Computed values

formula & symmetry & system & observed & theory & remark & result \\
\hline
Cd3MnAs2I2 & P3m1 & spins ferromagnetic & - & PBEsol & - & lattice constant a 4.461 Å; lattice constant c 14.82 Å; density 5.175 g/cm³; mean distance to the nearest neighbour 2.611 Å \\
monoclinic K3GaTe3 & P21/c & - & - & HSE06 & - & calculated smallest direct gap 2.554 eV \\
tetragonal SnWO5 & I4mm & - & - & PBEsol & - & calculated band gap 2.21 eV \\
trigonal Cu2AlGaO4 & P312 & - & - & vdW-DF-C09 & - & mean electron effective mass 0.53 electron masses \\
rhombohedral Co3NiGeSi3 & R3 & +2% (0001) biaxial strain & - & revTPSS & - & density of states within about 0.2 eV of the Fermi level 0.393 states/eV per atom \\
orthorhombic GaB5N4As2 & Amm2 & - & - & GFN1-xTB (tight binding) & without LO-TO splitting & highest zone-center phonon frequency 1392 cm⁻¹ \\
hexagonal Na3Sb & P63/mmc & +1.6% (0001) biaxial strain & - & RPBE & without LO-TO splitting & highest zone-center phonon frequency 192 cm⁻¹ \\
trigonal GeHfO4 & P312 & - & GeHfO4 (I41/a): volume 10.34 Å³/atom (diffraction) & r2SCAN & - & volume 25.1 Å³ per atom \\
Ti7NiSi8 & Cm & +0.8% biaxial strain in the (100) plane & - & PBE & - & volume 14.9 Å³ per atom \\
Sr2PbTi3O9 & P4/mmm & at 4 GPa & - & LAK & - & mean electron effective mass 0.69 electron masses \\
rhombohedral GaIn4P4As & R3m & - & - & r2SCAN & - & volume 25.2 Å³ per atom \\
cubic MnZn & Pm-3m & - & - & LDA & not the ground state & density 8.178 g/cm³; mean distance to the nearest neighbour 2.513 Å; lattice constant a 2.902 Å; mean distance from the Zn site to its 8 nearest neighbours 2.513 Å \\
rutile ZnF2 & - & - & band gap 7.0 eV & GW (G0W0 from PBE) & - & calculated band gap 6.81 eV \\
monoclinic Ni4Zn2Ga7 & C2/m & - & - & PBE & - & formation energy -0.25 eV per atom \\
trigonal Cd6S5Te & P3m1 & - & - & PBEsol & - & density 5.079 g/cm³; mean distance to the nearest neighbour 2.545 Å; lattice constant a 4.194 Å; lattice constant c 20.65 Å; mean distance from the Cd site to its 4 nearest neighbours 2.577 Å \\
trigonal WMoS2Se2 & P3m1 & - & - & LDA & - & volume 18.1 Å³ per atom \\
Nb2AlC MAX phase & - & -1.5% (0001) biaxial strain & - & PET-OMat-S (machine-learned potential) & - & volume 14.6 Å³ per atom \\
monoclinic SiO2 & C2/c & uniaxial [010] strain of -1.5% & - & PBEsol & - & energy relative to the unstrained cell 0.643 meV/atom; uniaxial stress, positive in tension -0.398 GPa \\
kesterite Cu2ZnSnSe4 & - & - & Cu2ZnSnSe4 (I-42m): volume 22.93 Å³/atom (diffraction) & PW91 & - & volume 24.1 Å³ per atom \\
cubic TiGe & F-43m & - & - & r2SCAN & doubtful: the cell is unstable against strain in DFT & elastic constant C11 62.70 GPa; elastic constant C12 68.66 GPa; elastic constant C44 -3.34 GPa \\
trigonal Hf2Zr4CB5 & P3m1 & uniaxial [0001] strain of -1% & - & PBEsol & - & density of states within about 0.4 eV of the Fermi level 0.506 states/eV per atom; energy relative to the unstrained cell 0.900 meV/atom; uniaxial stress, positive in tension -1.821 GPa \\
tetragonal V2SiN & P4/mmm & - & - & PBE & not the ground state & density of states within about 0.2 eV of the Fermi level 0.944 states/eV per atom; mean Fermi velocity 3.303 10⁵ m/s; spin polarisation near the Fermi level 14.08 %; largest spin moment on one atom 0.576 μB \\
Ba2NbSnO6 & P4/mmm & at 5 GPa & - & PBEsol & - & lattice constant a 4.080 Å; lattice constant c 8.194 Å; density 7.089 g/cm³; mean distance to the nearest neighbour 2.194 Å; mean distance from the Nb site to its 6 nearest neighbours 2.023 Å \\
orthorhombic Ti4Cr2Ge5 & Ibam & - & - & PBE & - & net magnetic moment 0.00 μB per atom \\